DFT results

HfSe3 (P21/m) | HSE06+D3 | volume per atom: 23.7 Å³/atom
CrMn2Ir (Fm-3m) | RPA@PBEsol (remark: doubtful: it includes the strain energy of another functional's geometry) | heat of formation: -0.20 eV/atom
Ca2GeF8 (C2/m), fixed Sr2GeF8 cell | r2SCAN meta-GGA | CBM effective mass: 0.71 m0
Y2FeCoGe4 (P1) | r2SCAN+rVV10 (remark: doubtful: it includes the strain energy of another functional's geometry) | heat of formation: -0.54 eV/atom
TiIr7 (Fm-3m) | r2SCAN meta-GGA | bulk elastic modulus: 350 GPa
1T-NbSe2, -2.4% uniaxial deformation along [1-100] | GFN1-xTB (tight binding) | volume per atom: 17.1 Å³/atom [experiment: unstrained NbSe2 (P-6m2): volume = 21.56 Å³/atom (diffraction)]
TiMoAlC (P-3m1) | DFT-LDA | heat of formation: -0.54 eV/atom
SrPbGe2O6 (Fm-3m), -0.75% uniaxial deformation along [111] | r2SCAN meta-GGA | calculated bandgap: 0.48 eV
MnVO4 (Pmc21) | r2SCAN meta-GGA | heat of formation: -2.29 eV/atom
YLuSi2O7 (C2) | r2SCAN meta-GGA | CBM effective mass: 0.51 m0
Nb2Co3Al (Cmmm) | SOGGA | electronic density of states near the Fermi level (within about 0.2 eV): 1.023 states/eV per atom
ScCr2AlO6 (R3) | r2SCAN meta-GGA | wavenumber of the lowest-lying optical phonon at the Brillouin zone centre (negative if imaginary): 234.8 cm-1
MoZn6 (Fm-3m) | vdW-DF-cx | calculated bandgap: 0.00 eV
Cd2ZnS3 (Cc) | PET-OMat-S (machine-learned potential) | bulk elastic modulus: 58 GPa
Ti3NbFe2 (P4/mmm) | DFT (PBEsol) | bulk elastic modulus: 181 GPa
AlMo (R-3m) | r2SCAN meta-GGA | electronic density of states near the Fermi level (within about 0.4 eV): 0.612 states/eV per atom | relative energy vs. the C2/m polymorph: 152.8 meV per atom
Ag7In (Fm-3m) | DFT (PBEsol) | wavenumber of the lowest-lying optical phonon at the Brillouin zone centre (negative if imaginary): 69.94 cm-1
Ta2Cr3Fe (R-3m) | PET-OMat-S (machine-learned potential) | heat of formation: -0.12 eV/atom
Cs2AuAs (Cmcm) | MS2 (remark: doubtful: it includes the strain energy of another functional's geometry) | heat of formation: -0.48 eV/atom
TiNiGe (P-6m2), on the lattice of TiIrGe | r2SCAN meta-GGA | elastic constant C12: 73.06 GPa | elastic constant C13: 58.49 GPa | elastic constant C33: 190.7 GPa | elastic constant C44: 56.26 GPa | Poisson's ratio (Hill): 0.262 | isotropic aggregate VP: 5.299 km/s
Ru2Co5Ni3 (P3m1) | PET-OMat-S (machine-learned potential) | volume per atom: 11.6 Å³/atom
Hf2ZrNbS8 (P3m1), at 8 gigapascals | HSE06+D3(BJ) | calculated bandgap: 0.00 eV
CoPd2PtTe6 (R-3), at 1 gigapascals | HSE06 hybrid DFT | volume per atom: 22.6 Å³/atom
TiFe3Al2 (P4/mmm) | DFT (PBEsol) | wavenumber of the lowest-lying optical phonon at the Brillouin zone centre (negative if imaginary): 154.3 cm-1